DFT results

compound, space group, system, measured, functional, remark, result
CrGeTe2, #58, "(001) surface plane, 6.1 Å film", -, GGA-PBEsol, -, average nearest-neighbour interatomic distance 2.783 Å; slab thickness d between the centres of the outermost atoms 4.102 Å; shortest interatomic distance 2.740 Å
alpha-quartz-type CO2, -, -, "CO2 (Pa-3): volume 14.82 Å³/atom (150 K, diffraction)", PET-MAD-S 1.6 (machine-learned potential), -, volume per atom 7.1 Å^3/atom
NaZnAs, #129, "neutral Zn-site vacancy, under +2.25% of biaxial strain in the (001) plane, 24-atom cell, from the pure elements", -, DFT-LDA, doubtful: it includes the strain energy of another functional's geometry, E_form 1.30 eV
ordered Ge0.5Si0.5O2, #65, "neutral interstitial Li, under -1.5% of biaxial strain in the (001) plane ({001} on the underlying tetragonal axes), 24-atom cell", -, GGA-PBEsol, -, maximum atomic displacement in the host lattice 0.176 Å
ScBi2FeO6, #146, -, -, GGA-PBEsol, not the ground state, bulk modulus K 110 GPa
Ga2AlN3, #44, "(010) surface plane, 14.3 Å film", -, r2SCAN meta-GGA, -, EA 3.65 eV
Ta2O5, #55, "neutral Ta self-interstitial, 28-atom cell, O-rich", -, r2SCAN meta-GGA, doubtful: it includes the strain energy of another functional's geometry, E_form 14.26 eV
TiVGe2Si2, #5, "(100) surface plane, 8.3 Å film", -, GGA-PBEsol, -, average nearest-neighbour interatomic distance 2.497 Å; slab thickness d between the centres of the outermost atoms 6.591 Å; shortest interatomic distance 2.436 Å